Calculated properties

Q: What does r2SCAN give for ScSr₂SbO₆ (R-3)?
A: The ΔE_f is -2.96 eV per atom.

Q: What does r2SCAN give for OsAgO₃ (Pnma)?
A: The crystallographic density D_x is 10.17 g/cm³, the ΔE vs. competing phases is 103 meV atom⁻¹ and the cohesive energy E_c is 4.65 eV per atom.

Task: estimate the PBE result for IrRbSe₂ (R-3m).
Answer: crystallographic density D_x 7.34 g/cm³, ΔE vs. competing phases 2 meV atom⁻¹ and cohesive energy E_c 3.93 eV per atom

Q: What does r2SCAN+D4 give for RhSCl (P-3m1)?
A: The magnetic moment is 0.00 Bohr magnetons per atom.

Q: What does r2SCAN give for the (211) surface of Ta4CoSi (I422) (no spin)?
A: The surface formation energy is 2.80 J m⁻².

Task: estimate the r2SCAN result for AlMnMg (Imma).
Answer: magnetic moment 0.00 Bohr magnetons per atom

Task: estimate the DD-r2SCANH with spin-orbit coupling result for ReLiO₄ (I-4).
Answer: minimum direct energy gap less the fundamental gap with the dielectric-dependent hybrid DD-r²SCANH 0.07 eV

Q: What does r2SCAN give for Rb2KAgF6 (I4/m)?
A: The maximum atomic magnetic moment μ_max is 0.96 Bohr magnetons, the μ_0M_s is 0.00 T and the energetic preference for ferromagnetism over the lowest-lying alternative ordering is -2 meV per magnetic atom.

Q: What does r2SCAN+rVV10 give for Ac₂Te₂ClF (P4/nmm)?
A: The crystallographic density D_x is 7.52 g/cm³, the ΔE vs. competing phases is 32 meV atom⁻¹ and the cohesive energy E_c is 5.26 eV per atom.

Task: estimate the r2SCAN result for PdHg (Pnma).
Answer: ΔE_f -0.18 eV per atom
As measured, PdHg (P4/mmm) has a formation enthalpy of -11.3 kcal/mol.

Q: What does r2SCAN give for Ni₃GeBiS₂ (R-3m)?
A: The ΔE_f is -0.27 eV per atom.

Q: What does r2SCAN give for RhLi₄O₄ (P4₂/mnm)?
A: The ΔE_f is -1.55 eV per atom.

Q: What does r2SCAN give for ZrCuNaSe₃ (Pnma)?
A: The V/N is 22.5 Å^3/atom.

Task: estimate the evGW0 result for CsRb3Cl4 (R-3m).
Answer: calculated band gap 8.68 eV

Task: estimate the r2SCAN+U result for CoFe4AlO8 (P-1).
Answer: magnetic moment 0.14 Bohr magnetons per atom

Task: estimate the r2SCAN+rVV10 result for Rb2Te (P-62m).
Answer: crystallographic density D_x 3.66 g/cm³, ΔE vs. competing phases -150 meV atom⁻¹ and cohesive energy E_c 2.58 eV per atom
When Rb2Te (phase not stated) is measured, the density is 3.62 g/cm³ (pycnometric).

Q: What does r2SCAN+U give for NiBi₂Ag₂Li₂O₈ (P2/m)?
A: The maximum atomic magnetic moment μ_max is 1.69 Bohr magnetons, the μ_0M_s is 0.00 T and the energetic preference for ferromagnetism over the lowest-lying alternative ordering is -1 meV per magnetic atom.

Task: estimate the r2SCAN result for ZrMn₇O₁₂ (Immm).
Answer: magnetic moment 0.95 Bohr magnetons per atom

Q: What does r2SCAN give for GaIr₃Mg₂ (P-3m1)?
A: The V/N is 14.3 Å^3/atom.

Q: What does r2SCAN give for PbGeO₃ (R-3)?
A: The V/N is 20.4 Å^3/atom.
In the lab, it shows a volume of 17.08 Å³/atom (293 K, diffraction).

Task: estimate the r2SCAN+U result for V₂Ag₂K₂O₇ (C2/m).
Answer: V/N 16.4 Å^3/atom

Task: estimate the r2SCAN+rVV10 result for MnLiRbTe₂ (I-4m2).
Answer: modulus of rigidity 13.4 GPa and E 34 GPa

Task: estimate the r2SCAN result for TiO₂ (C2/m).
Answer: V/N 12.5 Å^3/atom
When TiO2 (P42/mnm) is measured, the volume is 10.39 Å³/atom (diffraction).

Q: What does r2SCAN+rVV10 give for Sc₂ZnSe₄ (Fd-3m) (remark: the crystal is unstable)?
A: The reaction energy ΔE_rxn for decomposition releasing Se(s) is 1.56 eV per Se atom.